Relaxed structures from a DFT study of Ni on Te's site in TeO2 (P41212)

They can include metastable forms and reference structures, such as a clean host or a free molecule. Learned potentials proposed many of the starting structures, and made any amorphous part.

A periodic cell (1 Ni, 32 O and 15 Te atoms, net moment 2 μB), relaxed in DD-RSH-CAM with forces of up to 0.12 eV/Å left:
48
Lattice="-9.6885 0 0 0 -9.6885 0 -4.8443 -4.8443 7.7035" pbc="T T T"
Te -9.527 -4.666 0.007
Te -4.643 -4.64 0.001
O -8.159 -1.143 0.519
O -3.137 -1.114 0.531
O -7.988 -5.973 0.599
O -3.105 -5.954 0.554
O -4.147 -8.367 1.343
O -9.048 -3.58 1.423
O -4.125 -3.53 1.382
O -8.949 -8.367 1.565
Te -2.606 -7.099 1.921
Te -7.561 -2.202 1.872
Te -2.594 -2.224 1.913
Te -7.407 -7.032 1.988
O -10.998 -10.331 2.44
O -6.184 -10.372 2.472
O -10.913 -5.587 2.467
O -6.095 -5.571 2.465
O -8.634 -11.408 3.311
O -3.71 -11.412 3.295
O -3.7 -6.579 3.309
O -8.458 -6.519 3.416
Te -9.863 -9.857 3.815
Te -5.053 -9.898 3.852
Te -9.844 -4.996 3.853
Te -5.015 -5.027 3.889
O -11.364 -3.612 4.29
O -6.573 -8.558 4.407
O -11.422 -8.547 4.401
O -6.568 -3.795 4.394
O -5.525 -11.033 5.229
O -10.403 -10.94 5.239
O -10.432 -6.068 5.238
O -5.49 -6.16 5.265
Te -11.87 -12.237 5.712
Te -7.047 -12.407 5.83
Te -11.946 -7.449 5.785
Te -7.072 -7.44 5.789
O -13.216 -4.116 6.147
O -8.38 -8.97 6.322
O -8.43 -4.2 6.281
O -13.215 -8.989 6.363
O -10.825 -12.832 7.106
O -5.989 -13.01 7.182
O -5.965 -7.983 7.173
O -10.802 -7.947 7.154
Te -9.513 -14.369 7.7
Ni -14.293 -14.298 7.694

A periodic cell (1 Ni, 32 O and 15 Te atoms, charge -1, net moment 3 μB), relaxed in DD-RSH-CAM with forces of up to 0.30 eV/Å left:
48
Lattice="-9.6885 0 0 0 -9.6885 0 -4.8443 -4.8443 7.7035" pbc="T T T"
Te -4.71 -9.507 0.004
O -8.107 -1.165 0.472
O -3.114 -1.098 0.532
O -3.103 -5.966 0.559
O -7.984 -5.931 0.607
O -4.118 -3.533 1.346
O -4.176 -8.354 1.356
O -9.041 -3.564 1.416
O -8.775 -8.358 1.58
Te -2.586 -7.108 1.92
Te -7.54 -2.181 1.861
Te -2.56 -2.186 1.913
Te -7.511 -7.029 2.002
O -6.166 -10.358 2.463
O -11.01 -10.336 2.47
O -6.059 -5.663 2.492
O -10.903 -5.591 2.462
O -8.606 -11.406 3.298
O -3.735 -11.415 3.274
O -3.651 -6.58 3.334
O -8.458 -6.474 3.469
Te -5.026 -9.89 3.839
Te -9.853 -9.858 3.858
Te -4.974 -5.046 3.926
Te -9.895 -4.93 3.868
O -11.378 -3.599 4.242
O -11.413 -8.484 4.389
O -6.568 -8.532 4.387
O -6.541 -3.825 4.441
O -5.512 -11.012 5.22
O -10.353 -10.9 5.258
O -5.458 -6.191 5.277
O -10.448 -6.011 5.261
Te -12.073 -12.42 5.751
Te -11.956 -7.406 5.779
Te -7.071 -7.427 5.782
Te -7.027 -12.408 5.857
O -13.246 -4.168 5.989
O -8.351 -8.961 6.316
O -8.457 -4.15 6.308
O -13.235 -8.967 6.35
O -10.912 -12.929 7.127
O -10.792 -7.948 7.123
O -5.971 -12.986 7.221
O -5.97 -7.972 7.173
Ni -14.128 -14.191 7.663
Te -14.377 -9.485 7.703
Te -9.492 -9.483 7.675

A periodic cell (1 Ni, 32 O and 15 Te atoms, charge -2, net moment 2 μB), relaxed in DD-RSH-CAM with forces of up to 0.17 eV/Å left:
48
Lattice="-9.6885 0 0 0 -9.6885 0 -4.8443 -4.8443 7.7035" pbc="T T T"
Ni -9.328 -9.328 0
Te -9.516 -4.695 0.004
Te -4.655 -4.654 0
O -3.107 -5.987 0.546
O -8.119 -1.17 0.506
O -3.098 -1.109 0.54
O -8.067 -5.999 0.582
O -4.144 -8.389 1.358
O -9.016 -3.595 1.404
O -4.1 -3.536 1.356
O -9 -8.341 1.612
Te -7.587 -7.198 1.948
Te -2.575 -7.118 1.916
Te -7.53 -2.212 1.861
Te -2.557 -2.197 1.931
O -6.049 -5.46 2.438
O -11.034 -10.354 2.511
O -6.176 -10.351 2.481
O -10.895 -5.588 2.451
O -8.615 -11.417 3.281
O -3.753 -11.423 3.268
O -3.65 -6.573 3.302
O -8.47 -6.503 3.437
Te -5.012 -4.994 3.848
Te -9.839 -9.857 3.855
Te -5.034 -9.878 3.852
Te -9.839 -4.994 3.853
O -11.348 -3.625 4.266
O -6.579 -8.597 4.437
O -11.417 -8.494 4.402
O -6.573 -3.771 4.423
O -5.507 -11.02 5.224
O -5.51 -6.189 5.192
O -10.305 -10.893 5.266
O -10.431 -6.05 5.255
Te -12.042 -12.431 5.756
Te -7.056 -12.375 5.843
Te -11.962 -7.418 5.787
Te -7.041 -7.4 5.774
O -13.186 -4.156 6.091
O -13.234 -8.987 6.347
O -8.381 -8.944 6.347
O -8.44 -4.17 6.301
O -10.843 -12.911 7.123
O -6.014 -12.963 7.199
O -10.831 -7.95 7.158
O -5.953 -7.941 7.163
Te -9.54 -14.359 7.7

A periodic cell (1 Ni, 32 O and 15 Te atoms, charge -3, net moment 1 μB), relaxed in DD-RSH-CAM with forces of up to 0.14 eV/Å left:
48
Lattice="-9.6885 0 0 0 -9.6885 0 -4.8443 -4.8443 7.7035" pbc="T T T"
Ni -9.071 -9.07 0.003
Te -4.667 -4.666 0.001
Te -9.603 -4.597 0.021
O -3.112 -6.008 0.539
O -8.018 -1.066 0.538
O -3.009 -1.145 0.579
O -8.205 -5.827 0.711
O -4.097 -8.44 1.339
O -4.098 -3.55 1.351
O -9.126 -3.429 1.382
O -9.26 -8.35 1.786
Te -7.757 -7.253 1.861
Te -2.544 -7.139 1.894
Te -7.539 -2.179 1.879
Te -2.528 -2.221 1.99
O -10.892 -5.576 2.437
O -6.024 -5.516 2.361
O -6.164 -10.357 2.479
O -11.075 -10.391 2.62
O -8.6 -11.375 3.319
O -3.782 -11.444 3.279
O -3.625 -6.606 3.281
O -8.491 -6.495 3.444
Te -5.002 -5.022 3.767
Te -5.035 -9.879 3.853
Te -9.866 -9.845 3.937
Te -9.835 -4.994 3.85
O -11.339 -3.645 4.257
O -6.599 -8.627 4.427
O -11.451 -8.469 4.423
O -6.531 -3.755 4.385
O -5.547 -6.23 5.085
O -5.512 -11.008 5.227
O -10.361 -10.869 5.343
O -10.422 -6.046 5.266
Te -7.066 -7.371 5.714
Te -12.092 -12.598 5.837
Te -7.023 -12.384 5.825
Te -11.984 -7.388 5.81
O -13.191 -4.409 5.924
O -8.274 -4.281 6.322
O -13.285 -8.94 6.365
O -8.395 -8.941 6.354
O -10.671 -13.047 6.991
O -5.99 -7.852 7.125
O -5.91 -12.862 7.167
O -10.853 -7.955 7.166
Te -9.442 -14.447 7.683

A periodic cell (1 Ni, 32 O and 15 Te atoms, charge -4), relaxed in DD-RSH-CAM with forces of up to 0.17 eV/Å left:
48
Lattice="-9.6885 0 0 0 -9.6885 0 -4.8443 -4.8443 7.7035" pbc="T T T"
Ni -9.112 -9.132 0.087
Te -9.662 -4.588 0.08
O -2.999 -5.807 0.608
O -8.071 -0.968 0.616
O -4.39 -8.105 0.906
O -8.304 -5.806 0.949
O -3.155 -0.871 0.852
O -4.186 -3.42 1.289
O -9.218 -3.352 1.404
O -9.148 -8.38 1.791
Te -2.524 -7.087 1.86
Te -7.598 -2.145 1.917
Te -7.673 -7.218 2.003
Te -2.606 -2.249 2.016
O -10.741 -5.965 2.428
O -5.938 -5.437 2.362
O -6.151 -10.394 2.482
O -11.062 -10.544 2.795
O -3.862 -11.528 3.316
O -3.598 -6.61 3.277
O -8.563 -11.37 3.427
O -11.73 -3.872 3.629
O -8.226 -6.624 3.656
Te -4.918 -4.986 3.783
Te -5.008 -9.947 3.856
Te -10.224 -4.865 3.934
Te -9.899 -9.836 4.052
O -11.577 -8.613 4.447
O -6.559 -8.647 4.395
O -6.425 -3.708 4.404
O -5.514 -6.23 5.042
O -10.655 -6.218 5.153
O -5.536 -10.978 5.28
O -10.261 -10.795 5.537
Te -7.049 -7.334 5.606
Te -12.088 -7.471 5.797
Te -6.935 -12.453 5.903
O -10.492 -3.796 5.97
O -13.307 -4.403 6.065
Te -12.157 -12.543 6.179
O -8.44 -8.886 6.332
O -8.037 -4.429 6.337
O -13.263 -9.102 6.458
O -5.944 -7.907 7.02
O -10.916 -7.968 7.147
O -5.743 -12.832 7.233
Te -9.414 -14.431 7.564
Te -9.532 -9.477 7.683

A periodic cell (1 Ni, 32 O and 15 Te atoms, charge -4, net moment 2 μB), relaxed in DD-RSH-CAM:
48
Lattice="-9.6885 0 0 0 -9.6885 0 -4.8443 -4.8443 7.7035" pbc="T T T"
Ni -9.144 -9.183 0.085
Te -9.653 -4.609 0.087
O -2.999 -5.788 0.61
O -8.094 -1.099 0.616
O -4.385 -8.103 0.892
O -8.256 -5.789 0.929
O -3.152 -0.856 0.854
O -4.186 -3.401 1.282
O -9.231 -3.403 1.445
O -9.076 -8.323 1.812
Te -2.513 -7.062 1.865
Te -7.597 -2.219 1.949
Te -7.613 -7.174 2.018
Te -2.602 -2.247 2.014
O -10.729 -5.938 2.427
O -5.926 -5.421 2.359
O -6.169 -10.425 2.489
O -11.042 -10.529 2.77
O -3.849 -11.528 3.323
O -3.588 -6.59 3.283
O -8.572 -11.404 3.443
O -11.724 -3.842 3.635
O -8.176 -6.579 3.668
Te -4.911 -4.96 3.788
Te -5.029 -9.964 3.863
Te -10.22 -4.841 3.945
Te -9.886 -9.835 4.047
O -11.563 -8.609 4.443
O -6.555 -8.642 4.404
O -6.457 -3.716 4.394
O -5.497 -6.216 5.049
O -10.649 -6.209 5.148
O -5.56 -11.003 5.282
O -10.255 -10.785 5.536
Te -7.035 -7.328 5.617
Te -12.083 -7.468 5.794
Te -7.015 -12.455 5.876
O -13.291 -4.409 5.976
O -10.507 -3.779 5.982
Te -12.178 -12.547 6.178
O -8.432 -8.874 6.328
O -8.081 -4.454 6.304
O -13.271 -9.093 6.452
O -5.935 -7.897 7.04
O -10.913 -7.966 7.144
O -5.863 -12.86 7.226
Te -9.426 -14.438 7.571
Te -9.522 -9.466 7.68

A periodic cell (1 Ni, 32 O and 15 Te atoms, charge -3, net moment 1 μB), relaxed in DD-RSH-CAM with forces of up to 0.23 eV/Å left:
48
Lattice="-9.6885 0 0 0 -9.6885 0 -4.8443 -4.8443 7.7035" pbc="T T T"
Te -9.61 -4.609 0.029
O -3.105 -6.016 0.543
O -8.048 -1.051 0.55
O -2.994 -1.144 0.576
O -8.216 -5.852 0.747
O -4.106 -8.441 1.323
O -4.101 -3.551 1.331
O -9.144 -3.429 1.384
O -9.204 -8.303 1.716
Te -2.553 -7.151 1.899
Te -7.561 -2.171 1.883
Te -7.725 -7.203 1.95
Te -2.541 -2.225 1.994
O -6.038 -5.526 2.36
O -6.178 -10.356 2.47
O -10.891 -5.611 2.453
O -11.078 -10.404 2.624
O -8.603 -11.384 3.337
O -3.816 -11.438 3.252
O -3.642 -6.624 3.282
O -8.457 -6.521 3.517
Te -5.05 -9.883 3.847
Te -5.005 -5.028 3.765
Te -9.878 -9.848 3.946
Te -9.904 -4.962 3.891
O -11.359 -3.689 4.28
O -6.617 -8.627 4.417
O -11.472 -8.488 4.414
O -6.539 -3.752 4.362
O -5.57 -6.237 5.068
O -5.533 -11.005 5.223
O -10.442 -6.074 5.281
O -10.354 -10.846 5.367
Te -7.079 -7.381 5.714
Te -7.035 -12.404 5.813
Te -11.997 -7.414 5.807
Te -12.2 -12.651 5.899
O -13.272 -4.499 5.856
O -8.39 -8.958 6.346
O -8.283 -4.299 6.315
O -13.277 -8.976 6.382
O -10.709 -13.111 6.976
O -5.902 -12.89 7.134
O -5.978 -7.879 7.111
O -10.859 -7.974 7.157
Te -9.45 -14.463 7.682
Ni -13.951 -13.954 7.66
Te -9.511 -9.521 7.692

A periodic cell (1 Ni, 32 O and 15 Te atoms), relaxed in DD-RSH-CAM with forces of up to 0.33 eV/Å left:
48
Lattice="-9.6885 0 0 0 -9.6885 0 -4.8443 -4.8443 7.7035" pbc="T T T"
Te -9.548 -4.684 0.019
Te -4.633 -9.442 0.079
Te -4.715 -4.632 0.189
O -8.114 -1.011 0.392
O -3.077 -0.943 0.524
O -8.001 -5.921 0.647
O -3.103 -5.847 0.707
O -9.086 -3.481 1.341
O -4.06 -3.326 1.29
O -4.211 -8.231 1.429
O -8.962 -8.419 1.567
Te -7.598 -2.102 1.768
Te -7.581 -7.234 1.892
Te -2.53 -2.111 1.859
Te -2.577 -6.998 2.035
O -6.122 -10.379 2.398
O -11.013 -10.217 2.433
O -10.79 -5.617 2.456
O -5.637 -5.223 2.526
O -8.651 -11.305 3.222
O -3.634 -11.306 3.263
O -8.391 -6.546 3.416
O -3.482 -6.306 3.542
Te -5.085 -9.895 3.845
Te -9.863 -9.778 3.783
Te -9.76 -5.031 3.886
Te -5.017 -5.239 4.216
O -11.303 -3.656 4.215
O -11.455 -8.519 4.424
O -6.801 -8.928 4.478
O -6.458 -3.987 4.608
O -5.619 -6.675 5.102
O -5.388 -11.167 5.157
O -10.446 -10.95 5.176
O -10.369 -6.095 5.263
O -3.99 -4.503 5.529
Te -11.847 -12.201 5.551
Te -7.276 -7.708 5.791
Te -11.968 -7.44 5.83
Te -6.885 -12.378 5.901
O -13.284 -8.971 6.344
O -8.43 -13.68 6.393
O -8.549 -9.153 6.359
O -11.043 -12.912 7.043
O -6.157 -8.144 7.193
O -10.863 -7.978 7.212
O -5.811 -12.885 7.277
Ni -14.087 -14.099 7.626

A periodic cell (1 Ni, 32 O and 15 Te atoms, net moment 2 μB), relaxed in DD-RSH-CAM with forces of up to 0.20 eV/Å left:
48
Lattice="-9.6885 0 0 0 -9.6885 0 -4.8443 -4.8443 7.7035" pbc="T T T"
Te -9.535 -4.709 0.026
Te -4.65 -9.443 0.076
Te -4.707 -4.619 0.182
O -8.135 -1.146 0.415
O -3.065 -0.921 0.517
O -7.972 -5.901 0.641
O -3.096 -5.826 0.711
O -4.053 -3.299 1.267
O -4.226 -8.217 1.409
O -9.093 -3.529 1.379
O -8.88 -8.387 1.575
Te -7.587 -2.183 1.808
Te -2.526 -2.103 1.846
Te -7.532 -7.193 1.9
Te -2.579 -6.985 2.037
O -6.131 -10.406 2.41
O -10.961 -10.208 2.401
O -10.776 -5.638 2.45
O -5.617 -5.179 2.523
O -8.647 -11.339 3.248
O -3.612 -11.297 3.262
O -8.351 -6.505 3.431
O -3.484 -6.283 3.542
Te -5.092 -9.905 3.849
Te -9.841 -9.788 3.789
Te -9.76 -5.038 3.888
Te -5.007 -5.203 4.21
O -11.313 -3.644 4.194
O -11.443 -8.529 4.424
O -6.79 -8.904 4.476
O -6.471 -3.984 4.61
O -5.597 -6.636 5.113
O -5.41 -11.174 5.162
O -10.441 -10.956 5.176
O -10.375 -6.1 5.259
Te -11.863 -12.201 5.537
O -3.98 -4.45 5.516
Te -7.261 -7.689 5.798
Te -11.962 -7.446 5.828
Te -6.947 -12.369 5.882
O -13.281 -8.978 6.347
O -8.483 -13.679 6.362
O -8.541 -9.138 6.352
O -11.082 -12.94 7.029
O -6.137 -8.129 7.198
O -10.864 -7.979 7.217
O -5.938 -12.89 7.294
Ni -14.178 -14.186 7.636

A periodic cell (1 Ni, 32 O and 15 Te atoms, charge -4, net moment 2 μB), relaxed in DD-RSH-CAM with forces of up to 0.20 eV/Å left:
48
Lattice="-9.6885 0 0 0 -9.6885 0 -4.8443 -4.8443 7.7035" pbc="T T T"
Te -4.611 -9.618 0.013
O -7.964 -0.978 0.549
O -3.175 -6.053 0.558
O -3.035 -1.183 0.624
O -8.147 -5.82 0.763
O -9.068 -3.343 1.216
O -4.125 -3.57 1.333
O -4.265 -8.515 1.423
O -9.147 -8.258 1.729
Te -7.524 -2.168 1.839
Te -7.672 -7.148 1.997
Te -2.512 -7.096 1.966
Te -2.543 -2.265 2.018
O -6.038 -5.489 2.394
O -6.154 -10.381 2.487
O -10.949 -5.728 2.483
O -11.048 -10.446 2.597
O -3.787 -11.456 3.299
O -8.598 -11.41 3.291
O -3.669 -6.615 3.334
O -8.392 -6.468 3.555
Te -5.021 -9.854 3.837
Te -4.999 -5.003 3.801
Te -9.86 -9.857 3.912
Te -9.856 -4.808 3.918
O -11.373 -3.612 4.216
O -11.449 -8.495 4.342
O -6.624 -8.577 4.361
O -6.531 -3.733 4.42
O -5.589 -6.197 5.106
O -5.554 -10.955 5.21
O -10.562 -6.088 5.214
O -10.334 -10.836 5.345
Te -11.953 -7.369 5.723
Te -7.093 -7.374 5.695
Te -12.192 -12.613 5.917
Te -7.016 -12.366 5.87
O -13.229 -4.49 5.857
O -13.312 -9.106 6.282
O -8.397 -8.978 6.335
O -8.133 -4.235 6.524
O -10.664 -13.09 6.906
O -5.794 -12.773 7.141
O -10.87 -7.999 7.105
O -5.989 -7.93 7.057
Ni -13.886 -13.892 7.674
Te -14.42 -9.482 7.687
Te -9.526 -9.536 7.68

A periodic cell (1 Ni, 32 O and 15 Te atoms, charge -1, net moment 3 μB), relaxed in DD-RSH-CAM with forces of up to 0.16 eV/Å left:
48
Lattice="-9.6885 0 0 0 -9.6885 0 -4.8443 -4.8443 7.7035" pbc="T T T"
Te -4.647 -9.534 0.003
Ni -9.352 -9.293 0.037
Te -9.518 -4.712 -0.001
Te -4.647 -4.656 0.031
O -8.156 -1.15 0.481
O -3.138 -1.134 0.528
O -8.074 -6.053 0.577
O -3.108 -5.965 0.565
O -4.117 -8.406 1.363
O -9.013 -3.615 1.399
O -4.11 -3.525 1.392
O -8.998 -8.391 1.694
Te -7.576 -2.195 1.848
Te -2.57 -7.115 1.922
Te -2.59 -2.22 1.928
Te -7.571 -7.219 1.954
O -11.045 -10.301 2.43
O -10.874 -5.6 2.448
O -6.066 -5.492 2.438
O -6.182 -10.367 2.475
O -8.68 -11.391 3.265
O -3.708 -11.414 3.313
O -3.657 -6.575 3.305
O -8.452 -6.526 3.455
Te -9.894 -9.825 3.785
Te -9.787 -5.052 3.839
Te -5.027 -5.014 3.844
Te -5.065 -9.878 3.856
O -11.328 -3.604 4.238
O -6.593 -8.593 4.422
O -11.434 -8.503 4.382
O -6.566 -3.766 4.412
O -5.525 -11.018 5.238
O -10.495 -10.905 5.217
O -5.508 -6.183 5.222
O -10.434 -6.069 5.244
Te -11.859 -12.348 5.711
Te -7.041 -12.383 5.846
Te -11.958 -7.44 5.796
Te -7.046 -7.417 5.783
O -13.147 -3.999 6.16
O -13.215 -9.019 6.347
O -8.4 -8.968 6.349
O -8.402 -4.21 6.293
O -10.748 -12.801 7.105
O -6.005 -12.954 7.22
O -10.828 -7.954 7.166
O -5.958 -7.972 7.165

A periodic cell (1 Ni, 32 O and 15 Te atoms, charge +4, net moment 4 μB), relaxed in DD-RSH-CAM with forces of up to 0.50 eV/Å left:
48
Lattice="-9.6885 0 0 0 -9.6885 0 -4.8443 -4.8443 7.7035" pbc="T T T"
Te -9.445 -4.601 0.047
O -3.184 -5.824 0.315
O -8.177 -6.155 0.64
O -2.879 -0.914 0.589
O -8.11 -1.145 0.67
O -4.107 -3.46 0.983
O -4.218 -8.237 1.249
Ni -9.662 -9.984 1.281
O -8.83 -3.561 1.47
Te -2.687 -6.982 1.686
Te -2.652 -2.311 1.779
Te -7.287 -2.238 1.848
Te -7.359 -6.988 2.068
O -6.101 -10.273 2.31
O -10.9 -5.606 2.341
O -6.03 -5.545 2.279
O -10.741 -10.719 2.692
O -9.041 -8.875 2.796
O -3.781 -11.493 3.157
O -3.688 -6.456 3.161
O -8.317 -6.281 3.47
O -8.254 -11.379 3.641
Te -4.95 -9.854 3.684
Te -4.923 -4.94 3.66
Te -9.931 -5.056 3.817
Te -9.848 -9.859 4.109
O -6.6 -3.702 4.193
O -6.328 -8.346 4.273
O -11.691 -3.933 4.443
O -11.346 -8.784 4.463
O -5.708 -10.947 5.005
O -10.41 -6.306 5.101
Te -7.318 -12.079 5.235
O -5.391 -5.947 5.156
O -10.332 -11.255 5.29
Te -6.777 -7.2 5.644
Te -11.89 -12.309 5.7
O -8.868 -9.249 5.685
Te -11.938 -7.473 5.719
O -8.434 -4.056 6.189
O -13.097 -9.065 6.386
O -4.68 -13.55 7.129
O -11.037 -13.049 7.137
O -5.828 -7.852 7.087
O -5.405 -12.635 7.175
O -10.844 -7.874 7.152
Te -9.655 -9.534 7.5
Te -9.446 -14.332 7.61

A periodic cell (1 Ni, 32 O and 15 Te atoms, charge +4), relaxed in DD-RSH-CAM with forces of up to 0.22 eV/Å left:
48
Lattice="-9.6885 0 0 0 -9.6885 0 -4.8443 -4.8443 7.7035" pbc="T T T"
Te -9.444 -4.598 0.046
O -3.177 -5.809 0.314
O -8.163 -6.145 0.638
O -2.851 -0.917 0.595
O -8.131 -1.11 0.676
O -4.107 -3.442 0.969
O -4.216 -8.225 1.231
Ni -9.714 -9.956 1.26
O -8.829 -3.551 1.462
Te -2.685 -6.974 1.682
Te -2.646 -2.317 1.784
Te -7.3 -2.214 1.844
Te -7.362 -6.991 2.067
O -6.106 -10.266 2.312
O -10.901 -5.602 2.332
O -6.035 -5.548 2.277
O -10.733 -10.728 2.699
O -9.057 -8.869 2.791
O -3.783 -11.495 3.15
O -3.683 -6.447 3.157
O -8.325 -6.288 3.465
O -8.25 -11.386 3.652
Te -4.952 -9.857 3.688
Te -4.924 -4.946 3.66
Te -9.933 -5.055 3.81
Te -9.853 -9.858 4.107
O -6.596 -3.715 4.184
O -6.337 -8.346 4.276
O -11.687 -3.928 4.431
O -11.353 -8.777 4.463
O -5.695 -10.957 5.003
O -10.426 -6.292 5.101
Te -7.304 -12.098 5.237
O -5.382 -5.961 5.155
O -10.329 -11.252 5.303
Te -6.784 -7.201 5.646
Te -11.884 -12.309 5.693
O -8.866 -9.244 5.684
Te -11.943 -7.469 5.722
O -8.436 -4.072 6.181
O -13.101 -9.066 6.378
O -11.04 -13.068 7.127
O -10.844 -7.875 7.148
O -5.839 -7.856 7.088
O -4.646 -13.598 7.184
O -5.373 -12.68 7.232
Te -9.653 -9.526 7.499
Te -9.444 -14.335 7.607

A periodic cell (32 O and 16 Te atoms), relaxed in HSE06 with forces of up to 0.16 eV/Å left:
48
Lattice="-9.6885 0 0 0 -9.6885 0 -4.8443 -4.8443 7.7035" pbc="T T T"
Te -9.528 -9.527 0.001
O -7.974 -5.985 0.52
O -3.104 -5.992 0.505
O -7.95 -1.146 0.505
O -3.125 -1.142 0.511
O -8.991 -8.412 1.407
O -4.149 -8.403 1.397
O -8.999 -3.551 1.39
O -4.142 -3.566 1.395
Te -7.417 -7.101 1.916
Te -2.575 -7.11 1.913
Te -7.426 -2.262 1.913
Te -2.58 -2.262 1.913
O -10.955 -10.364 2.431
O -6.095 -10.371 2.426
O -10.924 -5.536 2.426
O -6.097 -5.517 2.414
O -8.527 -11.42 3.325
O -3.683 -11.434 3.328
O -8.501 -6.576 3.348
O -3.678 -6.576 3.323
Te -9.843 -9.845 3.844
Te -5.002 -9.849 3.847
Te -9.834 -5.004 3.85
Te -4.997 -5.007 3.839
O -11.433 -8.552 4.367
O -6.592 -8.555 4.357
O -11.43 -3.716 4.359
O -6.586 -3.712 4.365
O -10.361 -10.976 5.242
O -5.522 -10.968 5.249
O -10.354 -6.127 5.249
O -5.523 -6.139 5.231
Te -11.958 -12.274 5.757
Te -7.106 -12.277 5.766
Te -11.956 -7.435 5.771
Te -7.111 -7.425 5.757
O -13.268 -8.99 6.284
O -8.428 -8.993 6.277
O -13.277 -4.152 6.285
O -8.422 -4.147 6.287
O -10.856 -12.797 7.181
O -6.005 -12.803 7.184
O -10.855 -7.968 7.189
O -6.011 -7.961 7.173
Te -9.529 -14.371 7.7
Te -14.379 -9.52 7.699
Te -9.522 -9.528 7.695

A periodic cell (32 O and 16 Te atoms), relaxed in DD-RSH-CAM with forces of up to 0.21 eV/Å left:
48
Lattice="-9.6885 0 0 0 -9.6885 0 -4.8443 -4.8443 7.7035" pbc="T T T"
Te -9.504 -9.507 0.018
Te -4.667 -9.509 0.009
Te -9.512 -4.663 0.003
Te -4.663 -4.664 0.006
O -7.963 -5.96 0.543
O -3.123 -5.97 0.539
O -3.127 -1.122 0.544
O -7.969 -1.111 0.553
O -8.985 -8.379 1.385
O -4.142 -8.388 1.382
O -8.987 -3.535 1.372
O -4.135 -3.544 1.38
Te -7.434 -7.078 1.917
Te -2.596 -7.094 1.911
Te -7.445 -2.245 1.918
Te -2.598 -2.248 1.914
O -6.112 -5.538 2.448
O -10.956 -10.391 2.456
O -6.113 -10.404 2.459
O -10.962 -5.547 2.459
O -8.536 -11.424 3.315
O -3.689 -11.426 3.312
O -8.53 -6.562 3.309
O -3.701 -6.571 3.297
Te -9.865 -9.886 3.859
Te -5.019 -9.89 3.858
Te -9.87 -5.038 3.858
Te -5.019 -5.035 3.857
O -11.429 -8.61 4.407
O -6.582 -8.616 4.404
O -11.435 -3.772 4.413
O -6.575 -3.776 4.418
O -10.374 -11.031 5.213
O -5.525 -11.035 5.216
O -10.369 -6.192 5.213
O -5.523 -6.195 5.209
Te -11.936 -12.315 5.777
Te -7.087 -12.318 5.778
Te -11.931 -7.469 5.77
Te -7.084 -7.47 5.764
O -13.257 -8.989 6.313
O -8.413 -8.985 6.315
O -13.261 -4.143 6.319
O -8.417 -4.141 6.316
O -10.842 -12.835 7.17
O -5.997 -12.829 7.178
O -10.839 -7.985 7.171
O -5.991 -7.986 7.166

A periodic cell (1 Ni, 32 O and 15 Te atoms, charge +2, net moment 2 μB), relaxed in HSE06 with forces of up to 0.21 eV/Å left:
48
Lattice="-9.6885 0 0 0 -9.6885 0 -4.8443 -4.8443 7.7035" pbc="T T T"
Te -4.623 -4.696 0.02
Te -9.532 -4.638 0.02
O -8.018 -6.048 0.548
O -3.039 -5.871 0.531
O -3.029 -1.062 0.491
O -8.024 -1.196 0.556
Ni -9.546 -9.766 0.782
O -4.161 -8.289 1.293
O -8.921 -3.584 1.45
O -4.158 -3.483 1.412
Te -7.286 -2.321 1.818
Te -2.612 -2.275 1.843
O -8.944 -8.341 1.921
Te -2.551 -7.102 1.862
Te -7.537 -7.052 2.024
O -6.015 -10.335 2.284
O -10.599 -10.353 2.365
O -5.946 -5.718 2.362
O -10.854 -5.594 2.419
O -3.532 -11.26 3.305
O -3.568 -6.617 3.349
O -8.158 -11.552 3.511
O -8.331 -6.293 3.521
Te -5.001 -9.783 3.739
Te -9.831 -9.677 3.927
Te -4.952 -5.113 3.863
Te -9.899 -4.961 3.894
O -6.575 -3.863 4.245
O -11.404 -8.594 4.344
O -6.649 -8.56 4.324
O -11.656 -3.807 4.452
O -5.573 -11.049 5.024
O -10.404 -11.041 5.192
O -5.428 -6.286 5.223
O -10.387 -6.175 5.238
Te -7.228 -12.164 5.288
Te -11.918 -12.143 5.698
Te -11.962 -7.418 5.784
Te -7.064 -7.395 5.758
O -8.521 -4.087 6.159
O -13.254 -9.023 6.286
O -8.439 -8.987 6.278
O -4.823 -13.674 6.723
O -5.895 -12.992 6.992
O -11.043 -12.893 7.165
O -10.867 -7.965 7.183
O -5.997 -7.959 7.215
Te -9.527 -14.321 7.628

A periodic cell (1 Ni, 32 O and 15 Te atoms, net moment 2 μB), relaxed in HSE06 with forces of up to 0.21 eV/Å left:
48
Lattice="-9.6885 0 0 0 -9.6885 0 -4.8443 -4.8443 7.7035" pbc="T T T"
Te -9.556 -4.732 0.024
Te -4.676 -9.478 0.066
Te -4.729 -4.64 0.182
O -8.145 -1.148 0.391
O -3.044 -0.947 0.483
O -7.952 -5.925 0.602
O -3.08 -5.857 0.671
O -4.063 -3.319 1.292
O -4.245 -8.245 1.421
O -9.102 -3.55 1.405
O -8.884 -8.416 1.581
Te -7.563 -2.196 1.799
Te -2.497 -2.129 1.843
Te -7.502 -7.219 1.885
Te -2.561 -7.018 2.025
O -6.1 -10.388 2.383
O -10.921 -10.2 2.366
O -10.75 -5.646 2.419
O -5.633 -5.198 2.509
O -8.607 -11.362 3.284
O -3.578 -11.298 3.284
O -8.312 -6.51 3.438
O -3.468 -6.277 3.549
Te -5.067 -9.878 3.85
Te -9.817 -9.775 3.794
Te -9.739 -5.021 3.882
Te -5 -5.172 4.211
O -11.324 -3.633 4.172
O -6.802 -8.87 4.443
O -11.46 -8.513 4.397
O -6.494 -3.944 4.582
O -5.392 -11.14 5.195
O -10.44 -10.948 5.204
O -5.575 -6.607 5.163
O -10.348 -6.089 5.278
Te -11.898 -12.197 5.542
O -3.972 -4.41 5.557
Te -7.286 -7.659 5.796
Te -11.985 -7.422 5.823
Te -6.964 -12.342 5.904
O -8.572 -9.142 6.32
O -13.311 -8.978 6.318
O -8.509 -3.998 6.33
O -11.11 -12.95 7.057
O -6.174 -8.122 7.227
O -10.894 -7.963 7.244
O -5.953 -12.888 7.338
Ni -14.218 -14.207 7.673
